Computed values

Q: What does DFT-PBEsol give for cubic lithium platinum hydride Li₂PtH₆ [Fm3̄m, cubic] (-2% uniaxial strain along [110])?
A: The mean atomic volume is 8 Å³ per atom.

Q: What does DFT-PBEsol give for cubic Pb₄Al₆O₁₂Te [I4̄3m, cubic]?
A: The mean atomic volume is 18 Å³ per atom.

Q: What does DFT-PBEsol give for YLiO2 [P63/mmc]?
A: The mean atomic volume is 15 Å³ per atom.
Measurements on YLiO2 (P21/c) find a volume of 12.87 Å³/atom (diffraction).

Q: What does DFT-PBEsol give for ZrTa2Fe3 [P4/mmm] (-1.2% biaxial strain in the (001) plane)?
A: The mean atomic volume is 14 Å³ per atom.

Task: estimate the rVV10 result for triclinic C₇H₅Br₂NO₂ [P1̄, triclinic] (-1% uniaxial strain along [001]).
Answer: mean atomic volume 12 Å³ per atom
As measured, unstrained C7H5Br2NO2 (P-1) has a volume of 12.35 Å³/atom (293 K, diffraction).

Task: estimate the DFT-r2SCAN result for monoclinic BiAs₃Se₆ [P2₁/m, monoclinic].
Answer: mean atomic volume 27 Å³ per atom

Task: estimate the DFT-PBEsol result for Heusler Ni₂MnSb.
Answer: mean atomic volume 13 Å³ per atom
In experiments on it, the volume is 13.50 Å³/atom (diffraction).

Q: What does MACE-MPA-0 (machine-learned potential) give for triclinic zirconium zinc cadmium nitride Zr₄ZnCdN [P1̄, triclinic]?
A: The mean atomic volume is 19 Å³ per atom.

Q: What does SOGGA11 give for hexagonal hafnium nitride HfN [P6₃/mmc, hexagonal] (started as P63/mmc)?
A: The mean atomic volume is 12 Å³ per atom.
When HfN (Fm-3m) is measured, the volume is 11.53 Å³/atom (diffraction).

Q: What does DFT-r2SCAN give for tetragonal praseodymium nickel silicide PrNiSi [P4/nmm, tetragonal]?
A: The mean atomic volume is 19 Å³ per atom.

Task: estimate the DFT-r2SCAN result for tetragonal CdZnGeSe₄ [I4̄, tetragonal] (-3% biaxial strain in the (001) plane).
Answer: mean atomic volume 25 Å³ per atom

Task: estimate the DFT-PBEsol result for tetragonal cobalt aluminum silicide Co₃Al₂Si [P4/mmm, tetragonal] (no spin).
Answer: mean atomic volume 11 Å³ per atom